Crystal & Space group & Case & Method & Result & experiment \\
\hline
NaBaAs & Pnma & - & r2SCAN meta-GGA & clamped-ion dielectric permittivity ε(∞) 7.84 & - \\
LiBaAsP$_6$ & P2$_1$/m, monoclinic & - & an optimally tuned hybrid with spin-orbit coupling & calculated energy gap 2.53 eV & - \\
LiMgGa2 & I4/mmm & - & r2SCAN meta-GGA & net magnetization 0.00 μB per atom & - \\
NaCuZnTe2 & R3m & - & r2SCAN meta-GGA & mean atomic volume 25.5 Å3/atom & - \\
LiBeN & P63/mmc & - & DFT (PBE) & rigidity modulus 92 GPa; Young's modulus E 218 GPa & - \\
Lu$_2$PbTe & R$\bar{3}$m, rhombohedral & NSP calculation & r2SCAN meta-GGA & formation energy per atom -0.99 eV/atom & - \\
NaMnF$_3$ & R3, rhombohedral & - & r2SCAN meta-GGA & largest atomic magnetic moment 4.24 μB; FM stabilisation energy against the most favourable competing order -9.4 meV per magnetic atom & - \\
Rb2SnI & I-42m & - & r2SCAN+rVV10 & formation energy per atom -0.99 eV/atom & - \\
Au$_4$Al & F$\bar{4}$3m, cubic & - & r2SCAN meta-GGA & mean atomic volume 17.2 Å3/atom & Au4Al (P213): volume = 16.59 Å³/atom (diffraction) \\
KCaBi & P4/nmm, tetragonal & - & optB86b-vdW & crystal density 4.02 g/cm3; formation energy ΔE$_{cp}$ relative to the most competing phases -47 meV/atom & - \\
CoGaV$_3$Se$_8$ & R3m, rhombohedral & - & r2SCAN meta-GGA & calculated E$_g$^dir 0.30 eV & - \\
K$_4$Os$_2$TaNbO$_{12}$ & I4$_1$/amd, tetragonal & - & HSE06+D3 & net magnetization 0.00 μB per atom & - \\